| Crystal | Symmetry | Case | Functional | Remark | Result | experimental value |
|---|---|---|---|---|---|---|
| anatase-type ZrO₂ | I4₁/amd, no. 141 | - | PET-OMAD-S+D3(BJ) (machine-learned potential) | - | mean atomic volume 14.0 A^3/atom | ZrO2 (P21/c): volume 11.73 Å³/atom (298 K, diffraction) |
| SrZrTe₆ | - | isolated sheet | DFT (PBEsol) | doubtful | work function Φ 4.26 eV | - |
| CaF₂ | P4/mmm, no. 123 | - | SevenNet-l3i5+D3(BJ) (machine-learned potential) | - | mean atomic volume 13.8 A^3/atom | CaF2 (Fm-3m): volume 13.58 Å³/atom (diffraction) |
| In₂SeS | - | isolated sheet | PET-MAD-S 1.6 (machine-learned potential) | - | lowest zone-center optical phonon frequency (negative if imaginary) 36.57 1/cm | - |